{"formula": "tetragonal Na2Mg2SbBi", "sg": "P4mm", "xc": "DFT (PBEsol)", "volume [Å³/atom]": 27.7}
{"formula": "rhombohedral In4GaP2Sb3", "sg": "R3m", "case": "(0001) biaxial strain, ε = +1.6%", "xc": "DFT (PBEsol)", "volume [Å³/atom]": 30.2}
{"formula": "Ti4RhCu", "sg": "Cmmm", "xc": "HSE03+SOC", "volume [Å³/atom]": 15.2}
{"formula": "orthorhombic ZnCdHg2SeTe3", "sg": "Pmm2", "xc": "DFT (r2SCAN)", "volume [Å³/atom]": 31.9}
{"formula": "rhombohedral KLaS2 (potassium lanthanum sulfide)", "sg": "R-3m", "case": "uniaxially strained by +1.5% along [1-100]", "xc": "hybrid DFT (HSE06)", "volume [Å³/atom]": 29.4, "experimental value": "unstrained KLaS2 (R-3m): volume = 28.79 Å³/atom (300 K, diffraction)"}
{"formula": "orthorhombic HfTaW4", "sg": "Cmmm", "xc": "LAK", "volume [Å³/atom]": 17.4}
{"formula": "orthorhombic HfPdSn", "sg": "Cmcm", "xc": "DFT (r2SCAN)", "volume [Å³/atom]": 18.9, "experimental value": "HfPdSn (F-43m): volume = 20.83 Å³/atom (diffraction)"}
{"formula": "inverse perovskite Sc3AlN", "xc": "HISS+SOC", "volume [Å³/atom]": 16.9}